MgVPCl (space group P4/mmm, #123); PBEsol; largest local magnetic moment (spin contribution) 2.496 Bohr magnetons
Na2Mn3RuO8 (space group P6_3mc, #186); r2SCAN; largest local magnetic moment (spin contribution) 3.850 Bohr magnetons
Sr5Rh10Co4Si10 (space group Fmmm); PBE; largest local magnetic moment (spin contribution) 0.000 Bohr magnetons
CsCuCrF6 (space group C2/c, #15); PBE+U; largest local magnetic moment (spin contribution) 2.900 Bohr magnetons
CaLa2FeO6 (space group R-3); LAK; largest local magnetic moment (spin contribution) 1.898 Bohr magnetons
ErNi4Ag (space group F-43m, #216), under biaxial strain of -0.5% in the (001) plane; PBEsol; largest local magnetic moment (spin contribution) 2.650 Bohr magnetons; mean in-plane stress (negative in compression) -1.170 GPa
BeCe2As2Te (space group P-6m2, #187), under 3 GPa pressure; PBEsol; largest local magnetic moment (spin contribution) 0.811 Bohr magnetons
GdMn2GeC (space group Cmcm, #63); PBE+U; largest local magnetic moment (spin contribution) 6.910 Bohr magnetons
EuTiO3 (space group Pm-3m, #221); HSE06; largest local magnetic moment (spin contribution) 6.671 Bohr magnetons
NiO, two-dimensional structure, in-plane strain: -2%, biaxial; HSE06 (remark: doubtful: the cells may be in different spin or electronic states, so their differences needn't come from the stated change); largest local magnetic moment (spin contribution) 0.000 Bohr magnetons
MnFeC2O6 (space group R-3, #148), +3% (0001) biaxial strain, out-of-plane dimension fixed; PBE; largest local magnetic moment (spin contribution) 4.275 Bohr magnetons; mean in-plane stress (negative in compression) 7.188 GPa
BaSr2Mn2O7 (space group I4/mmm); PBE+U; largest local magnetic moment (spin contribution) 3.280 Bohr magnetons
GaFeO3 (space group R-3, #148); PBEsol; largest local magnetic moment (spin contribution) 3.854 Bohr magnetons; vs observed: GaFeO3 (Pc2_1n, Pna21): ordered moment 4.5 μB (for Fe, Fe2 site)
La2Co2AlB2 (space group C2/c, #15); PBE; largest local magnetic moment (spin contribution) 0.000 Bohr magnetons
LiCoZr2F11 (space group C2/m); r2SCAN; largest local magnetic moment (spin contribution) 2.790 Bohr magnetons
Eu2OI2 (space group Ibam, #72); PBE+U; largest local magnetic moment (spin contribution) 6.740 Bohr magnetons
NaTiNb2O6 (space group P4/mmm); PBE; largest local magnetic moment (spin contribution) 1.665 Bohr magnetons
AgCoHf2F11 (space group C2/m, #12); r2SCAN; largest local magnetic moment (spin contribution) 2.800 Bohr magnetons
Ni3As4O6F6 (space group I-43m, #217); PBE+U; largest local magnetic moment (spin contribution) 1.830 Bohr magnetons
tolbachite (CuCl2) (space group C2/m, #12); PBE+D2; largest local magnetic moment (spin contribution) 0.471 Bohr magnetons; vs observed: ordered moment 0.5 μB (monoclinic layered, for Cu, 2 K, neutron powder diffraction)
Sr2HgCrS4 (space group P4/mmm, #123); PBE; largest local magnetic moment (spin contribution) 3.662 Bohr magnetons
Co2S3O8 (space group C2/c, #15); r2SCAN; largest local magnetic moment (spin contribution) 2.710 Bohr magnetons
cubic Sr2NiWO6 (space group Fm-3m, #225), under biaxial strain of -1.6% in the (111) plane; PBEsol; largest local magnetic moment (spin contribution) 1.602 Bohr magnetons; strain energy per atom 5.927 meV atom⁻¹; mean in-plane stress (negative in compression) -4.744 GPa; vs observed: unstrained Sr2NiWO6 (tetragonal B-site ordered double perovskite, I4/m): ordered moment 1.9 μB (for Ni, 1.5 K, neutron powder diffraction)
La7Fe2Zn (space group P4/mbm); PBE; largest local magnetic moment (spin contribution) 0.290 Bohr magnetons
Sr2MnFeO6 (space group P4/mmm, #123); HSEsol; largest local magnetic moment (spin contribution) 3.565 Bohr magnetons
LiNi2P2O8 (space group P2_1/c, #14); r2SCAN; largest local magnetic moment (spin contribution) 1.490 Bohr magnetons
CdMnSeTe (space group Cm, #8), [100] axis strained by +1.5%, remaining dimensions unchanged; HSE06; largest local magnetic moment (spin contribution) 4.304 Bohr magnetons
LiMnF3 (space group R-3, #148), under biaxial strain of -1% in the (11-20) plane; r2SCAN; largest local magnetic moment (spin contribution) 4.595 Bohr magnetons; strain energy per atom 0.980 meV atom⁻¹; mean in-plane stress (negative in compression) -1.071 GPa
Ag9NiSn3 (space group P31m, #157); PBE; largest local magnetic moment (spin contribution) 0.000 Bohr magnetons
NaCoF4 (space group Cmmm, #65), under biaxial strain of -1% in the (001) plane; PBEsol; largest local magnetic moment (spin contribution) 3.090 Bohr magnetons; strain energy per atom 1.249 meV atom⁻¹; mean in-plane stress (negative in compression) -0.964 GPa
Ca2NiAs2O8 (space group C2/m); PBE+U; largest local magnetic moment (spin contribution) 1.800 Bohr magnetons
Sr3VSn2O9 (space group C2/c, #15); PBE+U; largest local magnetic moment (spin contribution) 1.000 Bohr magnetons